DFT results

formula	space group	system	theory	volume [Å³ per atom]	measured
Fe4MgNiO8	R3m, rhombohedral	-	rigid-ion Morse (force field)	10.1	-
SiGe5Sb8	Pm	-	DFT (PBE)	34.3	-
Cl6KRbTi	F-43m, cubic	uniaxial strain ∥ [001]: +1%	DFT (PBE)	28.8	-
CuS3Ta	Pnma, orthorhombic	under biaxial strain of +2% in the (001) plane	DFT (PBEsol)	19.5	unstrained CuS3Ta (Pnma): volume 19.80 Å³/atom (diffraction)
BiNd2O2	I4/mmm, tetragonal	under biaxial strain of +2% in the (001) plane	SevenNet-l3i5 (machine-learned potential)	23.4	-
Hf2KLaO6	P4/mmm, tetragonal	-	SevenNet-0 (machine-learned potential)	14.0	-
C5SnN8	I-4	-	DFT (PBEsol)	8.7	-
HfSSe3Sn	P3m1, trigonal	-	PET-OMAD-S+D3(BJ) (machine-learned potential)	22.8	-
GeNiPtSi	Pm, monoclinic	-	PET-OMat-S (machine-learned potential)	14.6	-
PbSe2Sn	R-3m, rhombohedral	uniaxial strain ∥ [11-20]: +1.2%	r2SCAN meta-GGA	28.5	-
β-tin Si	I41/amd, tetragonal	uniaxial strain ∥ [110]: -1.2%	PET-OMAD-S (machine-learned potential)	15.0	unstrained Si (Fd-3m): volume 20.02 Å³/atom (298 K, diffraction)
ReB4	Immm	+2.25% biaxial strain in the (010) plane	MACE-MPA-0 (machine-learned potential)	8.7	-